We ran BEEF-vdW on a Zr atom occupying an Y lattice site (Zr_Y) in tetragonal Pd9 Te1 Y2 (No. 123) (on 1 of 4 sublattice sites) (remark: doubtful: it includes the strain energy of another functional's geometry) and found that its energy of substitution is 0.3 eV. We ran r2SCAN on HgIn2S4 (I41/amd) and found that its a is 7.737 Å and its unit-cell edge length c is 10.94 Å. We ran HSE06 on Cu substituting for Ga in Ba5Ga2Al3Sn (P-6m2) (1 in 6) and found that its average DOS within approximately ±0.4 eV of the Fermi level is 0.302 states/eV per atom. When the (100) surface of Rb2KTcO4 (I-4) (12.7 Å film) is calculated with WC, the EA is 2.2 eV. We ran GFN1-xTB (tight binding) on a P atom occupying a Ge lattice site (P_Ge) (site 1 of 5) in triclinic C2 Ge5 Si6 Sn1 (No. 1) (on 1 of 10 sublattice sites) and found that its average DOS within approximately ±0.4 eV of the Fermi level is 0.132 states/eV per atom. We ran r2SCAN+rVV10+SOC on a (100)-oriented tetragonal ordered Cd₀.₅Hg₀.₅S surface (No. 115) (10.4-Å-thick slab) (remark: doubtful: it includes the strain energy of another functional's geometry) and found that its specific surface energy is 0.5 J/m². We ran LDA on a C atom occupying a N lattice site (C_N) in orthorhombic Al2 N1 P1 (No. 26) (on 1 of 16 sublattice sites) (remark: doubtful: it includes the strain energy of another functional's geometry) and found that its energy of substitution is 3.5 eV. We ran PBEsol on a (100)-oriented triclinic Co1 Cu5 Pt4 surface (No. 2) (8.5-Å-thick slab) and found that its average DOS within approximately ±0.2 eV of the Fermi level is 0.912 states/eV per atom, its spin polarisation in the vicinity of the Fermi level is -44.51 % and its maximum atom-resolved spin moment is 1.968 μB. We ran HSE06 on a Cl atom occupying a Se lattice site (Cl_Se) in monoclinic Ga2 S1 Se1 Te1 (No. 8) (on 1 of 6 sublattice sites) and found that its calculated E_gap (HOMO-LUMO) is 0.000 eV. We ran TASK on ZrMo3S7Te (P3m1) and found that its average DOS within approximately ±0.4 eV of the Fermi level is 0.155 states/eV per atom. We ran HISS on the (10-10) surface of Sc3RuAl3Sn2 (P-62m) (12.0 Å film) (remark: doubtful: it includes the strain energy of another functional's geometry) and found that its specific surface energy is 1.2 J/m². We ran HSE06 on a (001)-oriented orthorhombic Ag1 Sc1 Se2 surface (No. 19) (6.5-Å-thick slab) and found that its calculated direct band gap is 2.970 eV. We ran r2SCAN on hexagonal-diamond Ge and found that its a is 3.995 Å, its unit-cell edge length c is 6.601 Å, its mass density is 5.286 g/cm^3, its average distance from each atom to its closest neighbor is 2.452 Å and its average distance d_avg from Ge to the 4 nearest atoms is 2.456 Å. When Ge (P63/mmc) is measured, a = 3.986, c = 6.577 Å (nanostructure, synchrotron X-ray diffraction). When Ge (diamond, Fd-3m) is measured, the density is 5.3 g/cm³ (300 K). When the (110) surface of YbPtSb (F-43m) (11.5 Å film) is calculated with HISS, the average DOS within approximately ±0.2 eV of the Fermi level is 0.460 states/eV per atom. We ran PET-OMat-S (machine-learned potential) on a neutral Si monovacancy (V_Si) in tetragonal Fe1 Mn1 Si2 (No. 123) (32-atom host supercell, chemical potentials taken from the elemental phases) and found that its formation energy is 2.2 eV. When a (110)-oriented tetragonal Ir1 Pt8 surface (No. 139) (17.6-Å-thick slab) is calculated with HSE06, the work function φ is 5.7 eV. We ran PBEsol on a (11-20)-oriented hexagonal ordered Ta₀.₅Nb₀.₅N surface (No. 187) (8.8-Å-thick slab) and found that its average DOS within approximately ±0.2 eV of the Fermi level is 0.534 states/eV per atom. When a (100)-oriented tetragonal Ga1 Ir2 La1 Ti1 surface (No. 119) (4.1-Å-thick slab) is calculated with PET-OMat-S (machine-learned potential), the specific surface energy is 1.3 J/m². We ran PBEsol on a neutral Al vacancy (site 5 of 9) in Pt4NiCuAl9 (P1) (45-atom cell) and found that its average DOS within approximately ±0.4 eV of the Fermi level is 0.476 states/eV per atom. We ran HISS on a (110)-oriented orthorhombic Ag2 F5 Zn1 surface (No. 63) (8.0-Å-thick slab) and found that its ionization potential (IP) is 7.9 eV. When a Ba atom occupying a La lattice site (Ba_La) in orthorhombic Au1 La2 Ni2 (No. 65) (x_Ba = 8.33%) is calculated with BEEF-vdW, the average DOS within approximately ±0.4 eV of the Fermi level is 0.777 states/eV per atom. When monoclinic Al10 As1 P7 Sb2 (No. 6) is calculated with r2SCAN (remark: doubtful: it includes the strain energy of another functional's geometry), the ΔH_mix relative to Al₅As₄Sb (R-3m) and Al₅P₄Sb (R-3m) is 3.356 meV atom⁻¹. We ran vdW-DF3-opt2 on orthorhombic C4 Ge1 S2 Si1 Ti8 (No. 44) and found that its average DOS within approximately ±0.4 eV of the Fermi level is 0.380 states/eV per atom. We ran r2SCAN+rVV10 on a Te atom occupying an I lattice site (Te_I) in monoclinic Ba1 H4 I2 O2 (No. 15) (on 1 of 8 sublattice sites) and found that its calculated width of the largest electronic gap close to EF is 2.966 eV and its calculated E_gap (HOMO-LUMO) is 0.730 eV. When CuAgZnSnS4 (I-4) is calculated with vdW-DF-cx, the θD from elastic constants is 241.2 K. When cubic ordered In₀.₇₅Ga₀.₂₅Se (No. 221) is calculated with HISS, the calculated E_gap is 0.0 eV. We ran r2SCAN on trigonal La1 O6 Pt1 Sb1 (No. 149) (remark: doubtful) and found that its effective mass of electrons is 2.83 m0. We ran optB88-vdW on a neutral Te monovacancy (V_Te) (site 4 of 4) in orthorhombic Pb6 Se3 Sn2 Te5 (No. 38) (32-atom host supercell, chemical potentials taken from the elemental phases) (remark: doubtful: it includes the strain energy of another functional's geometry) and found that its formation energy is 2.0 eV. We ran r2SCAN on a Zr atom occupying a Ti lattice site (Zr_Ti) in ilmenite MgTiO₃ (on 1 of 8 sublattice sites) and found that its a is 5.091 Å, its unit-cell edge length c is 13.91 Å, its ⟨dNN⟩ (dopant site, 6-fold coordination) is 2.094 Å and its change in cell volume per atom is 1.706 %. When an As atom occupying an Au lattice site (As_Au) in A15 Ta₃Au (on 1 of 8 sublattice sites) is calculated with AM05, the average DOS within approximately ±0.4 eV of the Fermi level is 1.034 states/eV per atom. We ran r2SCAN+D3(BJ)-ATM on rhombohedral Ga2 La1 Lu1 O6 (No. 155) (remark: doubtful) and found that its hole conductivity effective mass (directional harmonic mean) is 1.736 m0. We ran PBEsol on PbGeSi7C (Pm) and found that its formation enthalpy is 0.3 eV per atom.